Calculations on Ni3IrGe2Si2 in I4mm (-3% uniaxial strain along [110], other dimensions held) with optB88-vdW yield a density of states within about 0.2 eV of the Fermi level of 0.218 states/eV per atom.

Calculations on smithsonite (ZnCO$_{3}$) with PBEsol yield a calculated smallest direct gap of 4.412 eV.

With HSE06+D3(BJ), we obtain for InAlO3 in R3c a calculated smallest direct gap of 4.134 eV.

Calculations on Lu$_{3}$VO$_{7}$ in No. 20 with PBE+U yield a net magnetic moment of 0.0 μB per atom.

Calculations on zinc-blende GaAs in No. 216 with PBEsol+D3 yield a calculated band gap of 0.4 eV. Measurements on it find a band gap of 1.43 eV (sphalerite, at Γ).

Calculations on WSSe in No. 160 with rev-vdW-DF2 yield a volume of 19 Å³ per atom.

With PW91, we obtain for InC in No. 225 a density of states within about 0.2 eV of the Fermi level of 0.522 states/eV per atom and a mean Fermi velocity of 7.717 10⁵ m/s.

Calculations on K$_{2}$Ca$_{2}$AsP in No. 99 with MACE-MPA-0 (machine-learned potential) yield a bulk modulus of 23 GPa.

Calculations on KNaTiO$_{3}$ in No. 15 (-3% uniaxial strain along [010]) with PBEsol yield a longest distance from Na to its first shell of neighbours of 2.324 Å and a mean transverse strain of 0.760 %.

Calculations on ScAlO3 in R32 (+1% biaxial strain in the (0001) plane) with rigid-ion Morse (force field) yield a volume of 10 Å³ per atom. As measured, unstrained ScAlO3 (Pnma) has a volume of 9.30 Å³/atom (293 K, diffraction).

Calculations on Si$_{6}$GeC$_{5}$ in No. 157 (+3% uniaxial strain along [11-20], other dimensions held) with PBE yield a mean electron effective mass of 0.32 electron masses.

With PBE, we obtain for RuCuAl$_{2}$ in No. 67 a volume of 14 Å³ per atom.

With rev-vdW-DF2, we obtain for SnGe3Se4 in Pm (+1.5% uniaxial strain along [010]) a longest distance from Ge to its first shell of neighbours of 2.646 Å and a mean transverse strain of -0.593 %.

With PBEsol, we obtain for SbFeSe$_{3}$ in No. 146 (-1.6% uniaxial strain along [11-20]) a volume of 22 Å³ per atom.

Calculations on ZrGeSi$_{2}$N$_{4}$O$_{2}$ in No. 1 with PBE yield a density of 3.568 g/cm³, a mean distance to the nearest neighbour of 1.728 Å, a lattice constant a of 5.166 Å, a lattice constant b of 5.613 Å, a lattice constant c of 5.632 Å and a mean distance from the Zr site to its 4 nearest neighbours of 2.044 Å.

With PBEsol, we obtain for Hg$_{3}$Zn$_{3}$S$_{5}$Se in No. 156 (+2% biaxial strain in the (0001) plane) an energy relative to the unstrained cell of 5.392 meV/atom and a mean in-plane stress, positive in tension of 1.913 GPa.

With PBEsol, we obtain for YPb$_{3}$ in No. 221 (on the lattice of CaPb3) (remark: without LO-TO splitting) a highest zone-center phonon frequency of 115 cm⁻¹.

Calculations on MnRh$_{2}$Lu in No. 225 with vdW-DF-C09 yield a volume of 16 Å³ per atom.

With HSE06@PBE, we obtain for zinc-blende InP in No. 216 (+2% biaxial strain in the (001) plane, other dimensions held) a calculated smallest direct gap of 0.763 eV. In experiments on unstrained InP (zincblende, F-43m), the band gap is 1.42 eV (0 K).

With PET-MAD-S 1.6 (machine-learned potential), we obtain for InGaZnO$_{4}$ in No. 160 (+1% biaxial strain in the (0001) plane) a volume of 12 Å³ per atom.

With PBEsol, we obtain for HfNb$_{2}$Mo$_{3}$N$_{6}$ in No. 156 a volume of 10 Å³ per atom.

With PBEsol, we obtain for YAlSe$_{3}$ in No. 167 (remark: without LO-TO splitting) a highest zone-center phonon frequency of 319 cm⁻¹.

Calculations on Ge$_{3}$Sb$_{2}$S$_{3}$Te$_{3}$ in No. 8 (-1.5% biaxial strain in the (100) plane) with SevenNet-l3i5 (machine-learned potential) yield a volume of 28 Å³ per atom.

With PET-OMat-S (machine-learned potential), we obtain for AuCuIn$_{4}$ in No. 97 a formation energy of -0.1 eV per atom.